First-principles data

Ni in Fm-3m, +0.75% uniaxial strain along [111] / DFT-r2SCAN / density of states N(E) averaged over approximately EF ± 0.2 eV 1.312 states/eV per atom / Fermi-surface average of vF 3.355 10⁵ m/s / DOS spin polarization near EF -78.11 % / largest atomic spin magnetic moment 0.739 Bohr magnetons / strain energy per atom 0.566 meV atom⁻¹ / applied uniaxial stress (σ > 0 for tension) 2.595 GPa [experiment: unstrained Ni (Fm-3m): ordered moment = 0.62 μB (for Ni, neutron scattering)]
Lu3CuSiSe7 in P63, no. 173, fixed La3CuSiSe7 cell / DFT-r2SCAN / hole effective mass (harmonic mean over directions) 1.079 m_e